Simulation summary

Zr3TiO8 (Pmm2) by DFT (LDA) (remark: doubtful) => electron band mass 2.54 mₑ
C7H8N2O2 (P-1) by rVV10 => volume 9.1 Å³/atom [experiment: volume 10.10 Å³/atom (223 K, diffraction)]
Ti3Co3Ge2Si (P-62m) by PET-OMat-S (machine-learned potential) => elastic constant C44 104.0 GPa, Poisson's ratio (Voigt–Reuss–Hill average) 0.287, speed of sound (longitudinal, polycrystalline) 6.429 km s⁻¹, isotropic aggregate V_S 3.514 km s⁻¹, Θ_D (elastic) 490.3 K
MoSn4C5 (P3m1) by PET-OMat-S (machine-learned potential) => elastic constant C44 43.80 GPa, Poisson's ratio (Voigt–Reuss–Hill average) 0.294, speed of sound (longitudinal, polycrystalline) 5.702 km s⁻¹, isotropic aggregate V_S 3.081 km s⁻¹, Θ_D (elastic) 408.7 K
B1 common salt, +2.25% isotropic strain within the (110) plane by DFT-PBEsol => electron band mass 0.39 mₑ
In2Al4As3P3 (P3m1), +0.75% biaxial strain in the (0001) plane by DFT-HSE06 => electron band mass 0.35 mₑ
CsRbH2 (P4/mmm) by AM05 => elastic constant C13 -2.79 GPa, elastic constant C33 42.04 GPa, elastic constant C44 3.63 GPa, Poisson's ratio (Voigt–Reuss–Hill average) 0.212, speed of sound (longitudinal, polycrystalline) 2.567 km s⁻¹, isotropic aggregate V_S 1.551 km s⁻¹
LaPt4Ag (F-43m) by DFT-PBEsol => density of states within about 0.2 eV of the Fermi energy 0.712 states/eV per atom, G_VRH 70.67 GPa, Young's modulus (Voigt–Reuss–Hill average) 187.6 GPa, elastic constant C11 255.7 GPa, elastic constant C12 143.7 GPa, elastic constant C44 82.54 GPa